A neutral Cu-site vacancy (V_Cu) (site 2 of 4) in AgCu7O4 [P2/m, #10] (24-atom supercell) was studied in PBEsol, where its calculated max. energy gap near E_F equals 0.515 eV and its calculated energy gap between occupied and unoccupied states equals 0.000 eV.

A sheet of MoSTe was studied in r2SCAN+D3(BJ) (remark: doubtful), where its electron affinity (EA) equals 4.94 eV.

Ag(11-20) surface [R-3m, #166] (d_slab = 5.7 Å) was studied in SCC-DFTB (tight binding), where its average DOS within approximately ±0.2 eV of the Fermi level equals 0.366 states/eV per atom.

Within PBE, Sc5InN6(010) surface [Cmmm, #65] (d_slab = 6.8 Å) is found to have an IP of 3.81 eV.

Within CHGNet 0.3.0 (machine-learned potential), beta-Ga2O3 [C2/m, #12] is found to have a mean atomic volume of 11.0 Å3/atom. In experiments on it, the volume is 10.44 Å³/atom (273 K, diffraction).

A neutral Al vacancy (6-fold site) in YSc2Al3N6 [Cm] (24-atom cell) was studied in HSE06, where its calculated energy gap between occupied and unoccupied states equals 1.410 eV, its total spin moment per cell equals 1 μB and its highest spin moment of any atom equals 0.261 μB.

Within PBEsol, Ti2Pt2GeSi [Pmn21, #31] (remark: doubtful: the average over energy may be far from the value at the Fermi level itself, and can even change the other way) is found to have an average DOS within approximately ±0.4 eV of the Fermi level of 0.443 states/eV per atom.

Within r2SCAN, a neutral O-site vacancy (V_O) (site 3 of 3) in ordered Zr0.25Ti0.75O2 [C222, #21] (36-atom supercell) (remark: doubtful: the moment doesn't fit the electron count, so bands are partly filled on this k-mesh) is found to have a total spin moment per cell of 1.551 μB and a highest spin moment of any atom of 0.180 μB.

Within r2SCAN+rVV10, the (001) surface of CrTe [Fm-3m] (14.3 Å film) (remark: doubtful: it includes the strain energy of another functional's geometry) is found to have a surface energy σ of 0.57 J/m^2.

WP [P-6m2, #187] was studied in PBEsol, where its cell length a equals 3.215 Å, its lattice parameter c equals 3.193 Å, its ρ equals 12.47 g/cm3, its mean nearest-neighbor separation equals 2.449 Å and its minimum distance between any two atoms equals 2.449 Å. In the lab, WP (MnP-type, Pnma) shows a density of 12.3 g/cm³.

Within r2SCAN, neutral interstitial H (H_i) in Cs2AgBiF6 [Fm-3m, #225] (30-atom supercell) is found to have a max. displacement of host atoms of 2.158 Å.

Within r2SCAN, InN(10-10) surface (d_slab = 9.3 Å) is found to have an IP of 5.22 eV.

Within PET-OMAD-S (machine-learned potential), the (110) surface of MoGeSi [I4mm] (11.5 Å film) is found to have a surface energy σ of 1.86 J/m^2.

The (001) surface of rock-salt HfN [Fm-3m] (9.1 Å film) was studied in PBEsol, where its mean nearest-neighbor separation equals 2.172 Å, its extent of the slab's atomic coordinates along the surface normal equals 6.819 Å and its minimum distance between any two atoms equals 2.096 Å.

Fe2P-type Pd2Ge(10-10) surface (d_slab = 11.6 Å) was studied in PBE, where its work function φ equals 4.46 eV.

Within MACE-MPA-0 (machine-learned potential), Bi2TaSbO8 [Immm, #71] is found to have a B_0 of 149 GPa.